Calculated properties

ScPt (P63/mmc) by r²SCAN → rigidity modulus 39 GPa, Young modulus 107 GPa
anatase-type ZrO₂, point defect Heᵢ by r²SCAN → Δμ_tot of the cell upon incorporation of a single He atom 0.00 Bohr magnetons
Sr7Sn10As12 (P2/m) by r2SCAN+rVV10 → rigidity modulus 33 GPa, Young modulus 80 GPa
KZn₇Pd₇NbF₄₈ (P1, No. 1) by r2SCAN0 → V/N 13 Å³/atom
MnTi₂N₃ (P-3m1, No. 164) by r²SCAN → formation enthalpy -1.5 eV atom⁻¹
NiC₄N₆ (P4₂/mnm, No. 136) by r²SCAN → max. atomic moment 1.66 Bohr magnetons, saturation magnetisation μ_0M_s 0.14 T, energy advantage of parallel spin alignment over the best alternative arrangement 3 meV per magnetic atom; vs lab value: NiC4N6 (Pnnm): ordered moment 2.21 μB (for Ni, neutron powder diffraction)
Ga₄As₂O₉ (Cccm, No. 66) by HSE → calculated E_gap 4.0 eV
Cs₃GaNb₄W₄O₂₄ (P1, No. 1) by r2SCAN+U → V/N 16 Å³/atom